Relaxed structures from a DFT study of Au on Si's site in HfSiO4 (I41/amd)

They can include metastable forms and reference structures, such as a clean host or a free molecule. Learned potentials proposed many of the starting structures, and made any amorphous part.

A periodic cell (AuHf42O168Si41, charge -1), relaxed in r2SCAN:
252
Lattice="-13.1625 0 5.9708 -6.5812 -13.1625 0 3.2906 3.2906 14.927" pbc="T T T"
O -4.519 -8.246 0.318
Si -3.288 -4.936 0.748
O -3.301 -6.158 1.823
O -3.277 -3.714 1.824
O -9.801 -12.706 1.868
Au -6.583 -11.514 2.239
Si -6.58 -4.941 2.233
Hf -3.266 -1.626 2.24
O -5.395 -8.297 2.61
O -1.185 -1.574 2.611
O -7.813 -8.254 2.676
O -5.347 -1.633 2.655
O -11.941 -11.507 3.325
O -7.795 -4.931 3.315
O -5.36 -4.931 3.309
O -7.835 -11.072 3.68
Si -6.576 -8.252 3.737
Hf -9.869 -4.935 3.728
Hf -3.289 -4.936 3.725
Si -6.568 -1.64 3.731
Hf -9.848 -11.484 3.788
O -3.314 -7.02 4.137
O -9.845 -2.86 4.122
O -3.265 -2.852 4.138
O -9.968 -9.418 4.156
O -9.871 -6.995 4.156
O -3.268 -0.42 4.16
O -13.167 -9.44 4.817
O -13.166 -7.014 4.815
O -6.576 -6.996 4.782
O -6.571 -2.861 4.802
O -6.578 -0.426 4.812
O -6.44 -9.395 4.89
O -0.143 -0.479 4.891
Hf -13.173 -11.516 5.228
Si -9.889 -8.212 5.233
Hf -13.159 -4.941 5.232
Hf -6.582 -4.937 5.214
Si -9.854 -1.657 5.216
Si -3.286 -1.642 5.231
Hf -6.587 -11.518 5.316
O -17.624 -11.374 5.556
O -11.084 -4.934 5.639
O -8.652 -4.927 5.636
O -4.504 -4.928 5.626
O -2.073 -4.938 5.627
O -8.688 -11.571 5.749
O -15.228 -11.511 5.663
O -11.116 -11.511 5.661
O -15.253 -8.248 6.311
O -11.094 -8.206 6.326
O -8.658 -8.244 6.297
O -4.484 -8.199 6.338
O -11.06 -1.739 6.294
O -2.098 -1.673 6.342
O -8.638 -1.645 6.293
O -4.514 -1.644 6.297
Si -16.483 -11.511 6.71
Hf -13.171 -8.23 6.723
Hf -6.568 -8.225 6.714
Si -9.867 -4.934 6.717
Si -3.289 -4.933 6.706
Hf -13.125 -1.617 6.666
Hf -6.58 -1.645 6.716
O -19.296 -12.765 6.772
Si -9.924 -11.529 6.766
O -13.171 -10.3 7.144
O -13.168 -6.157 7.132
O -6.584 -6.15 7.116
O -13.153 -3.718 7.128
O -6.581 -3.719 7.122
O -6.582 0.427 7.139
O -6.599 -10.289 7.18
O -0.001 0.417 7.18
O -16.53 -10.329 7.836
O -9.916 -10.303 7.833
O -9.867 -6.156 7.793
O -3.28 -6.147 7.784
O -9.86 -3.727 7.807
O -3.3 -3.721 7.791
O -9.903 0.414 7.771
O -3.357 0.422 7.846
Si -13.18 -11.521 8.22
Hf -16.477 -8.245 8.208
Hf -9.876 -8.229 8.22
Hf -3.286 -8.222 8.209
Si -13.16 -4.933 8.204
Si -6.584 -4.937 8.199
Hf -9.872 -1.644 8.208
Hf -3.296 -1.646 8.22
Si -0.008 1.646 8.238
O -14.395 -8.238 8.628
O -11.956 -8.226 8.63
O -7.804 -8.217 8.625
O -5.365 -8.217 8.628
O -7.794 -1.656 8.612
O -1.218 -1.653 8.632
O -11.931 -1.62 8.646
O -5.367 -1.65 8.624
O -14.395 -11.527 9.295
O -11.965 -11.515 9.307
O -14.38 -4.944 9.281
O -11.944 -4.948 9.285
O -7.796 -4.941 9.284
O -5.365 -4.941 9.273
O -1.229 1.638 9.31
O 1.219 1.649 9.296
O -18.5 -11.968 9.648
Si -13.174 -8.231 9.704
Si -6.586 -8.224 9.702
Hf -9.87 -4.94 9.699
Hf -3.287 -4.926 9.677
Si -13.167 -1.621 9.708
Si -6.587 -1.649 9.699
Si 0.004 -1.647 9.703
Hf -3.305 1.645 9.726
Hf -16.488 -11.552 9.754
O -16.477 -9.453 10.129
O -9.872 -9.443 10.132
O -9.873 -7.012 10.118
O -3.282 -7 10.093
O -9.873 -2.881 10.125
O -3.295 -2.852 10.106
O -9.781 -0.457 10.122
O -3.292 -0.425 10.133
O -13.167 -9.446 10.786
O -6.592 -9.445 10.776
O -13.17 -7.012 10.779
O -6.591 -7.008 10.781
O -13.167 -2.877 10.752
O -6.588 -2.866 10.775
O -6.585 -0.436 10.784
O -0.003 -0.433 10.785
Si -16.458 -8.23 11.199
Si -9.872 -8.223 11.204
Si -3.291 -8.22 11.166
Hf -13.159 -4.935 11.184
Hf -6.579 -4.94 11.185
Si -9.861 -1.662 11.2
Si -3.29 -1.646 11.2
Hf -6.585 1.641 11.193
Hf -0.005 1.64 11.194
O -15.217 -11.526 11.625
O -11.088 -4.944 11.604
O -8.654 -4.949 11.609
O -4.503 -4.897 11.572
O -2.064 -4.874 11.558
O -4.511 1.645 11.621
O -2.081 1.638 11.617
O -17.646 -11.467 11.714
O -4.519 -8.212 12.224
O -15.228 -8.228 12.265
O -11.091 -8.224 12.277
O -8.658 -8.222 12.286
O -8.657 -1.668 12.293
O -11.092 -1.63 12.264
O -4.508 -1.647 12.275
O -2.072 -1.648 12.277
Si -3.276 -4.888 12.638
Hf -13.16 -8.229 12.687
Hf -6.582 -8.243 12.69
Si -9.873 -4.942 12.685
Hf -6.582 -1.65 12.687
Hf -13.179 -1.648 12.686
Hf 0.002 -1.647 12.689
Si -3.291 1.646 12.698
Si -9.828 1.654 12.729
O -13.152 -10.303 13.104
O -6.605 -10.326 13.067
O -13.154 -6.156 13.093
O -6.563 -6.156 13.111
O -13.157 -3.723 13.085
O -6.601 -3.723 13.079
O -6.573 0.423 13.105
O 0.004 0.418 13.111
O -3.236 -6.123 13.656
O -3.293 -3.697 13.746
O -16.391 -10.295 13.803
O -9.868 -10.299 13.775
O -9.876 -6.156 13.768
O -9.88 -3.723 13.761
O -9.832 0.427 13.794
O -3.284 0.43 13.775
Hf -3.29 -8.225 14.089
Hf -9.867 -8.224 14.191
Si -13.156 -4.938 14.167
Si -6.596 -4.925 14.174
Hf -9.871 -1.651 14.186
Hf -3.29 -1.644 14.188
Si -6.567 1.642 14.182
Si 0.01 1.647 14.176
O -5.412 -8.37 14.515
O -14.372 -8.224 14.588
O -11.941 -8.231 14.594
O -7.81 -8.231 14.622
O -11.943 -1.653 14.595
O -7.795 -1.66 14.597
O -5.365 -1.651 14.592
O -1.215 -1.64 14.597
O -14.375 -4.931 15.237
O 1.231 1.664 15.248
O -11.944 -4.933 15.252
O -7.814 -4.938 15.251
O -5.391 -4.841 15.252
O -7.778 1.641 15.264
O -5.349 1.643 15.26
O -1.199 1.667 15.268
Hf -3.325 -4.963 15.618
Si -13.158 -8.229 15.671
Si -6.555 -8.233 15.669
O -3.736 -6.975 15.725
Hf -9.872 -4.94 15.673
Si -6.579 -1.652 15.674
Hf -9.863 1.637 15.674
Hf -3.278 1.65 15.68
O -16.456 -9.447 16.079
O -9.871 -9.441 16.097
O -9.881 -7.009 16.093
O -9.871 -2.871 16.084
O -3.297 -2.863 16.081
O -9.867 -0.446 16.084
O -3.284 -0.425 16.09
O -13.153 -9.446 16.748
O -13.156 -7.006 16.74
O -6.555 -6.996 16.729
O -6.573 -0.429 16.745
O -13.152 -2.861 16.754
O -6.588 -2.858 16.765
Si -9.865 -8.223 17.177
Hf -13.155 -4.931 17.151
Hf -6.579 -4.94 17.169
Si -9.87 -1.658 17.167
Hf -6.573 1.645 17.159
O -11.093 1.582 17.544
O -11.084 -4.929 17.576
O -8.66 -4.928 17.574
O -8.652 1.604 17.553
O -4.494 1.652 17.577
O -15.225 -8.227 18.194
O -11.086 -1.657 18.246
O -8.653 -1.655 18.245
O -11.087 -8.224 18.253
Si -9.88 1.596 18.619
Hf -13.161 -8.209 18.658
Si -9.87 -4.937 18.659
O -13.136 -6.126 19.033
O -13.165 -3.71 19.079
O -6.594 2.865 19.079
O -9.92 2.834 19.633
O -9.863 0.403 19.723
Si -13.169 -4.939 20.144
O -11.943 -1.651 20.567

A periodic cell (AuHf42O168Si41, charge +1), relaxed in r2SCAN:
252
Lattice="-13.1625 0 5.9708 -6.5812 -13.1625 0 3.2906 3.2906 14.927" pbc="T T T"
O -4.519 -8.217 0.318
Si -3.289 -4.936 0.746
O -6.586 -12.724 0.804
O -6.596 -10.283 0.786
O -9.809 -12.721 1.838
O -3.303 -6.156 1.823
O -3.278 -3.717 1.826
Au -6.582 -11.479 2.239
Si -6.579 -4.909 2.245
Hf -3.284 -1.643 2.244
O -7.785 -8.296 2.637
O -5.382 -8.295 2.636
O -1.2 -1.578 2.645
O -5.354 -1.63 2.66
O -11.966 -11.516 3.314
O -7.796 -4.927 3.32
O -5.361 -4.922 3.316
O -7.803 -11.556 3.682
Si -6.584 -8.258 3.744
Hf -9.87 -4.94 3.733
Hf -3.29 -4.934 3.731
Si -6.576 -1.641 3.735
Hf -9.953 -11.519 3.763
O -9.856 -7.024 4.14
O -3.312 -7.02 4.134
O -9.866 -2.867 4.146
O -3.272 -2.85 4.14
O -9.878 -9.455 4.157
O -3.3 -0.419 4.159
O -13.171 -9.458 4.812
O -13.165 -7.031 4.81
O -6.583 -7.011 4.788
O -6.581 -2.858 4.811
O -6.586 -0.425 4.815
O -6.584 -9.441 4.867
O 0 -0.447 4.887
Hf -13.197 -11.523 5.24
Si -9.873 -8.231 5.231
Hf -13.162 -4.973 5.218
Hf -6.584 -4.934 5.218
Si -9.872 -1.645 5.219
Si -3.289 -1.643 5.233
Hf -6.584 -11.525 5.43
O -17.671 -11.515 5.571
O -11.118 -11.516 5.648
O -11.092 -4.946 5.637
O -8.66 -4.937 5.636
O -4.509 -4.926 5.626
O -2.076 -4.93 5.625
O -15.251 -11.518 5.662
O -8.681 -11.511 5.733
O -15.251 -8.249 6.308
O -11.095 -8.227 6.304
O -8.661 -8.229 6.314
O -4.509 -8.231 6.305
O -11.095 -1.654 6.296
O -8.665 -1.629 6.31
O -4.511 -1.645 6.304
O -2.077 -1.641 6.317
Si -16.499 -11.519 6.704
Hf -13.166 -8.239 6.717
Hf -6.587 -8.214 6.726
Si -9.876 -4.935 6.716
Si -3.292 -4.928 6.704
Hf -13.157 -1.723 6.699
Hf -6.583 -1.649 6.718
Si -9.925 -11.512 6.758
O -13.164 -10.305 7.136
O -13.168 -6.17 7.127
O -6.587 -6.148 7.116
O -13.161 -3.74 7.142
O -6.592 -3.718 7.122
O -6.582 0.426 7.136
O -6.584 -10.292 7.21
O 0 0.42 7.214
O -16.539 -10.317 7.809
O -9.915 -10.293 7.828
O -9.876 -6.148 7.799
O -3.291 -6.146 7.775
O -9.885 -3.713 7.792
O -3.293 -3.714 7.788
O -9.946 0.441 7.809
O -3.332 0.431 7.826
Si -13.148 -11.521 8.213
Hf -16.459 -8.228 8.206
Hf -9.878 -8.219 8.22
Hf -3.29 -8.223 8.186
Si -13.164 -4.964 8.215
Si -6.589 -4.933 8.201
Hf -9.872 -1.645 8.211
Hf -3.293 -1.639 8.216
Si 0.003 1.647 8.281
O -14.39 -8.244 8.624
O -11.956 -8.227 8.622
O -7.803 -8.216 8.624
O -5.367 -8.217 8.621
O -1.215 -1.652 8.63
O -11.96 -1.578 8.614
O -7.805 -1.635 8.624
O -5.372 -1.646 8.62
O -14.372 -11.519 9.282
O -11.947 -11.516 9.305
O -14.383 -4.954 9.285
O -11.947 -4.95 9.289
O -7.804 -4.931 9.281
O -5.37 -4.935 9.272
O -1.224 1.646 9.331
O 1.233 1.646 9.323
O -18.528 -11.565 9.652
Hf -16.379 -11.522 9.733
Hf -9.873 -11.509 9.725
Si -13.17 -8.233 9.703
Si -6.584 -8.223 9.701
Hf -9.874 -4.933 9.703
Hf -3.291 -4.917 9.672
Si -13.161 -1.617 9.722
Si -6.585 -1.64 9.702
Si 0.003 -1.646 9.708
O -16.452 -9.455 10.122
O -9.87 -9.435 10.128
O -9.875 -7.003 10.119
O -3.291 -6.993 10.071
O -9.889 -2.852 10.11
O -3.293 -2.845 10.103
O -9.86 -0.423 10.128
O -3.288 -0.417 10.124
O -13.164 -9.449 10.784
O -6.589 -9.441 10.781
O -13.17 -7.014 10.778
O -6.591 -7.004 10.777
O -13.162 -2.868 10.761
O -6.588 -2.857 10.78
O -6.58 -0.423 10.782
O 0.002 -0.43 10.789
Si -3.296 -8.22 11.121
Si -16.459 -8.23 11.193
Si -9.875 -8.216 11.201
Hf -13.161 -4.94 11.189
Hf -6.585 -4.93 11.182
Si -9.872 -1.646 11.203
Si -3.288 -1.636 11.194
Hf -6.553 1.644 11.207
Hf 0.007 1.644 11.217
O -15.209 -11.525 11.611
O -11.088 -4.932 11.607
O -8.657 -4.928 11.601
O -4.511 -4.884 11.57
O -2.07 -4.884 11.571
O -4.495 1.655 11.62
O -2.066 1.655 11.626
O -17.647 -11.521 11.701
O -4.519 -8.223 12.192
O -15.238 -8.225 12.266
O -11.09 -8.22 12.279
O -8.66 -8.217 12.284
O -11.084 -1.647 12.288
O -8.651 -1.65 12.277
O -4.504 -1.635 12.274
O -2.073 -1.638 12.275
Si -3.29 -4.877 12.638
Hf -13.162 -8.226 12.686
Hf -6.598 -8.221 12.675
Si -9.87 -4.935 12.684
Hf -13.161 -1.663 12.704
Hf -6.579 -1.647 12.688
Hf 0.003 -1.649 12.687
Si -9.818 1.638 12.721
Si -3.279 1.662 12.7
O -13.149 -10.303 13.103
O -6.572 -10.301 13.1
O -13.158 -6.154 13.091
O -6.578 -6.148 13.087
O -13.159 -3.724 13.089
O -6.581 -3.717 13.097
O -6.566 0.428 13.103
O 0.005 0.427 13.11
O -3.29 -6.125 13.657
O -16.405 -10.303 13.781
O -9.863 -10.288 13.778
O -9.867 -6.151 13.765
O -9.863 -3.723 13.769
O -3.289 -3.688 13.756
O -9.824 0.42 13.794
O -3.28 0.444 13.775
Hf -3.298 -8.223 13.974
Hf -9.875 -8.218 14.187
Si -13.157 -4.94 14.172
Si -6.579 -4.936 14.171
Hf -9.864 -1.657 14.188
Hf -3.287 -1.61 14.172
Si -6.563 1.644 14.184
Si 0.01 1.647 14.183
O -5.378 -8.224 14.527
O -14.378 -8.224 14.583
O -11.944 -8.225 14.59
O -7.801 -8.222 14.616
O -11.941 -1.657 14.602
O -7.788 -1.656 14.595
O -5.354 -1.644 14.595
O -1.216 -1.64 14.595
O -14.376 -4.933 15.244
O -5.354 -4.925 15.245
O -7.785 -4.955 15.265
O -11.942 -4.935 15.253
O -7.776 1.64 15.264
O -5.348 1.643 15.263
O 1.233 1.635 15.257
O -1.2 1.663 15.271
Hf -3.292 -4.847 15.633
Si -13.164 -8.227 15.665
Si -6.553 -8.227 15.659
Hf -9.87 -4.941 15.667
Si -6.571 -1.652 15.674
Hf -9.85 1.629 15.676
Hf -3.281 1.659 15.681
O -16.453 -9.453 16.052
O -9.882 -9.44 16.094
O -9.884 -7.008 16.09
O -9.862 -2.878 16.088
O -3.289 -2.839 16.094
O -9.866 -0.449 16.089
O -3.284 -0.411 16.088
O -13.157 -9.445 16.744
O -13.16 -7.009 16.743
O -6.509 -7.027 16.767
O -13.157 -2.862 16.758
O -6.565 -2.872 16.752
O -6.573 -0.439 16.757
Si -9.895 -8.223 17.164
Hf -13.159 -4.934 17.153
Hf -6.579 -4.94 17.165
Si -9.867 -1.664 17.167
Hf -6.566 1.64 17.161
O -8.648 -4.958 17.582
O -11.085 -4.943 17.573
O -11.079 1.601 17.571
O -8.642 1.601 17.56
O -4.497 1.648 17.58
O -15.234 -8.224 18.162
O -11.083 -1.662 18.249
O -8.651 -1.668 18.247
O -11.1 -8.226 18.255
Hf -13.164 -8.227 18.642
Si -9.859 1.591 18.634
Si -9.872 -4.954 18.654
O -13.169 -6.152 19.057
O -13.159 -3.719 19.071
O -6.583 2.859 19.062
O -9.86 0.398 19.741
O -9.861 2.839 19.657
Si -13.166 -4.94 20.142
O -11.942 -1.652 20.567

A periodic cell (AuHf42O168Si41, charge -3), relaxed in r2SCAN:
252
Lattice="-13.1625 0 5.9708 -6.5812 -13.1625 0 3.2906 3.2906 14.927" pbc="T T T"
O -4.488 -8.138 0.304
Si -3.291 -4.927 0.745
O -6.309 -10.139 0.848
O -6.475 -12.8 0.918
O -9.919 -12.734 1.823
O -3.286 -6.143 1.826
O -3.296 -3.71 1.822
Si -6.58 -4.921 2.23
Hf -3.277 -1.616 2.248
Au -7.313 -10.968 2.306
O -5.367 -8.2 2.646
O -7.824 -8.078 2.647
O -5.373 -1.659 2.637
O -1.229 -1.636 2.68
O -7.798 -4.93 3.311
O -5.366 -4.928 3.313
O -11.987 -11.544 3.352
O -7.978 -12.123 3.716
Si -6.598 -8.229 3.707
Hf -9.874 -4.94 3.724
Hf -3.289 -4.937 3.718
Si -6.576 -1.649 3.73
Hf -9.855 -11.523 3.809
O -9.865 -9.418 4.142
O -9.86 -2.871 4.129
O -9.894 -6.992 4.161
O -3.294 -6.998 4.154
O -3.289 -2.885 4.159
O -3.448 -0.464 4.169
O -13.166 -9.438 4.809
O -6.613 -9.413 4.83
O -13.167 -7.005 4.815
O -6.57 -7.006 4.803
O -6.575 -2.869 4.805
O -6.586 -0.44 4.819
O 0.126 -0.538 4.904
Hf -6.552 -11.577 5.159
Hf -13.169 -11.52 5.224
Si -9.879 -8.214 5.231
Hf -13.163 -4.921 5.247
Hf -6.583 -4.949 5.217
Si -9.862 -1.654 5.211
Si -3.322 -1.666 5.234
O -17.6 -11.539 5.567
O -11.084 -4.931 5.634
O -8.655 -4.933 5.634
O -4.512 -4.938 5.637
O -2.074 -4.943 5.638
O -15.217 -11.511 5.659
O -11.117 -11.499 5.679
O -8.673 -11.376 5.78
O -15.227 -8.227 6.29
O -11.097 -8.229 6.309
O -8.674 -8.206 6.322
O -4.5 -8.224 6.319
O -11.069 -1.677 6.283
O -4.519 -1.685 6.336
O -8.645 -1.65 6.288
O -2.089 -1.634 6.298
Si -16.461 -11.517 6.726
Hf -13.171 -8.232 6.72
Hf -6.588 -8.249 6.698
Si -9.872 -4.925 6.714
Si -3.292 -4.936 6.71
Hf -6.593 -1.646 6.721
Hf -13.156 -1.526 6.671
Si -9.911 -11.476 6.77
O -13.163 -10.299 7.141
O -13.163 -6.172 7.138
O -6.594 -6.158 7.12
O -13.166 -3.744 7.116
O -6.594 -3.723 7.123
O -6.579 0.423 7.138
O -6.566 -10.273 7.161
O -0.014 0.41 7.152
O -16.476 -10.285 7.781
O -9.88 -6.143 7.794
O -3.29 -6.149 7.793
O -9.863 -3.716 7.799
O -3.288 -3.72 7.79
O -9.867 0.418 7.787
O -3.327 0.443 7.823
O -9.953 -10.278 7.868
Si -13.176 -11.519 8.219
Si -6.588 -11.513 8.194
Hf -16.483 -8.24 8.205
Hf -9.88 -8.214 8.222
Hf -3.295 -8.226 8.223
Si -13.165 -4.938 8.201
Si -6.594 -4.943 8.195
Hf -9.895 -1.622 8.205
Hf -3.297 -1.631 8.207
O -14.391 -8.228 8.623
O -11.954 -8.217 8.633
O -7.81 -8.221 8.63
O -5.363 -8.216 8.63
O -11.934 -1.668 8.621
O -7.804 -1.653 8.617
O -5.371 -1.646 8.632
O -1.226 -1.649 8.621
O -14.37 -11.519 9.304
O -11.95 -11.522 9.297
O -14.38 -4.953 9.286
O -11.948 -4.952 9.287
O -7.804 -4.94 9.284
O -5.372 -4.938 9.262
O 1.215 1.641 9.275
O -1.224 1.654 9.286
O -18.465 -11.593 9.523
Hf -9.886 -11.504 9.718
Si -13.177 -8.226 9.702
Si -6.586 -8.223 9.699
Hf -9.881 -4.926 9.695
Hf -3.294 -4.924 9.677
Si -13.149 -1.651 9.696
Si -6.594 -1.645 9.7
Si -0.007 -1.642 9.693
Hf -16.577 -11.522 9.75
O -16.455 -9.428 10.124
O -9.871 -9.43 10.141
O -9.875 -6.998 10.119
O -3.292 -7 10.115
O -9.874 -2.877 10.129
O -3.291 -2.841 10.095
O -9.849 -0.451 10.132
O -3.288 -0.417 10.119
O -13.161 -9.437 10.787
O -6.589 -9.444 10.771
O -13.173 -7.013 10.784
O -6.588 -7 10.771
O -13.172 -2.904 10.755
O -6.596 -2.863 10.774
O -6.584 -0.436 10.786
O -0.01 -0.427 10.773
Hf -13.182 -11.517 11.172
Si -16.455 -8.219 11.2
Si -9.87 -8.209 11.206
Si -3.297 -8.218 11.207
Hf -13.167 -4.938 11.186
Hf -6.589 -4.934 11.18
Si -9.863 -1.659 11.205
Si -3.289 -1.637 11.189
Hf -0.002 1.651 11.177
O -4.518 -4.863 11.541
O -11.093 -4.944 11.61
O -8.662 -4.931 11.607
O -2.075 -4.871 11.554
O -2.077 1.65 11.611
O -4.51 1.651 11.61
O -15.201 -11.514 11.656
O -17.651 -11.523 11.752
O -4.535 -8.224 12.245
O -15.235 -8.221 12.28
O -11.09 -8.209 12.279
O -8.654 -8.208 12.279
O -11.058 -1.68 12.31
O -8.642 -1.655 12.282
O -4.508 -1.634 12.263
O -2.071 -1.635 12.264
Si -3.303 -4.888 12.621
Hf -13.162 -8.228 12.688
Hf -6.565 -8.221 12.702
Si -9.876 -4.938 12.687
Hf -13.153 -1.649 12.681
Hf -6.578 -1.641 12.683
Hf 0.003 -1.637 12.68
Si -9.821 1.644 12.739
Si -3.294 1.654 12.687
O -13.146 -10.293 13.105
O -6.578 -10.306 13.082
O -13.156 -6.159 13.101
O -6.602 -6.134 13.079
O -13.159 -3.727 13.093
O -6.574 -3.71 13.089
O -6.566 0.426 13.103
O 0.002 0.431 13.092
O -3.328 -6.123 13.618
O -3.299 -3.676 13.713
O -16.396 -10.296 13.813
O -9.875 -10.291 13.762
O -9.874 -6.153 13.769
O -9.876 -3.727 13.77
O -9.813 0.42 13.811
O -3.292 0.436 13.762
Hf -3.253 -8.254 14.244
Hf -9.861 -8.223 14.186
Si -13.157 -4.939 14.172
Si -6.596 -4.928 14.168
Hf -9.868 -1.655 14.19
Hf -3.287 -1.63 14.183
Si -6.565 1.648 14.174
Si -0.001 1.65 14.174
O -14.378 -8.219 14.594
O -11.945 -8.222 14.595
O -7.807 -8.245 14.588
O -5.403 -8.187 14.572
O -7.792 -1.653 14.591
O -11.944 -1.648 14.6
O -5.363 -1.642 14.588
O -1.212 -1.627 14.584
O -14.377 -4.936 15.24
O -7.818 -4.902 15.236
O -5.386 -4.941 15.246
O -1.227 1.649 15.241
O -11.944 -4.934 15.256
O -7.776 1.647 15.256
O -5.351 1.648 15.255
O 1.202 1.651 15.257
Hf -3.287 -4.926 15.575
Si -13.161 -8.222 15.673
Si -6.59 -8.206 15.695
Hf -9.867 -4.939 15.678
Si -6.578 -1.648 15.669
Hf -9.863 1.638 15.672
Hf -3.281 1.656 15.678
O -16.457 -9.44 16.096
O -9.881 -9.438 16.087
O -9.878 -7.009 16.093
O -9.876 -2.87 16.086
O -3.274 -2.812 16.052
O -9.87 -0.449 16.087
O -3.296 -0.402 16.089
O -13.161 -9.445 16.74
O -13.165 -6.998 16.74
O -6.792 -6.969 16.732
O -13.165 -2.858 16.74
O -6.572 -0.428 16.742
O -6.593 -2.858 16.75
Si -9.879 -8.227 17.177
Hf -13.163 -4.931 17.156
Hf -6.58 -4.941 17.165
Si -9.872 -1.658 17.171
Hf -6.572 1.646 17.155
O -11.094 1.585 17.527
O -8.649 1.59 17.535
O -11.09 -4.933 17.577
O -8.664 -4.911 17.578
O -4.504 1.651 17.58
O -15.22 -8.224 18.218
O -11.111 -8.222 18.24
O -11.095 -1.657 18.238
O -8.652 -1.656 18.241
Si -9.876 1.594 18.607
Hf -13.172 -8.225 18.665
Si -9.875 -4.926 18.661
O -13.145 -3.705 19.048
O -6.571 2.846 19.048
O -13.166 -6.131 19.056
O -9.888 2.843 19.592
O -9.877 0.392 19.691
Si -13.149 -4.914 20.136
O -11.952 -1.649 20.558
